DFT results

1. MnC2O6 in P21/c, spins alternating (001) planes: LDA maximum site-projected spin moment 2.498 μB
2. FeLiS2 in C2/m: r2SCAN+rVV10 maximum site-projected spin moment 1.181 μB
3. HgMn2SeTe2 in P3m1: PBEsol (remark: not the ground state) maximum site-projected spin moment 4.326 μB
4. nickel tungstate in P2/c: BLYP (remark: not the ground state) maximum site-projected spin moment 1.558 μB; vs experiment: ordered moment 2.25 μB (for Ni, by neutron diffraction, on a single crystal)
5. lithium manganese arsenate in I-4, +1.6% axial strain in the [001] direction: PBE maximum site-projected spin moment 4.422 μB, E_strain 0.241 meV/atom, tension-positive uniaxial stress 0.391 GPa
6. sigma-nickel pyrophosphate, (001) plane strained biaxially by -2%: PBEsol (remark: not the ground state) maximum site-projected spin moment 1.613 μB, E_strain 5.889 meV/atom, average in-plane normal stress (+ tensile, − compressive) -4.477 GPa
7. NiFeMnO4 in Imma: r2SCAN maximum site-projected spin moment 3.910 μB
8. La2Mn5C4 in Fmmm: PBE maximum site-projected spin moment 1.840 μB